{"compound": "Ba2IrO4", "space_group": "I4/mmm", "method": "HSE06", "calculated energy gap [eV]": 0.00, "lab value": "Ba2IrO4 (I4/mmm): band gap = 0.11 eV (film, 295 K, optical absorption edge)"}
{"compound": "Ag8Si", "space_group": "C2/m", "method": "HSE06", "calculated energy gap [eV]": 0.00}
{"compound": "Mg3PtPd", "space_group": "Cmcm", "system": "(001) surface, 9.1 Å thick film", "method": "PBEsol", "calculated energy gap [eV]": 0.00}
{"compound": "InCrBF6", "space_group": "P1", "method": "LDA+U", "calculated energy gap [eV]": 2.14}
{"compound": "SrCaPt6Ga4", "space_group": "P6/mmm", "method": "HSE12+SOC", "calculated energy gap [eV]": 0.00}
{"compound": "V4AgS8", "space_group": "I-4m2", "system": "(001) surface, 9.6 Å thick film", "method": "PBEsol", "calculated energy gap [eV]": 0.00}
{"compound": "SrCaMg6", "space_group": "P4/mmm", "method": "HSE06", "calculated energy gap [eV]": 0.00}
{"compound": "HgAsP", "space_group": "R3m", "system": "(11-20) surface, 5.1 Å thick film", "method": "PBEsol", "calculated energy gap [eV]": 0.54}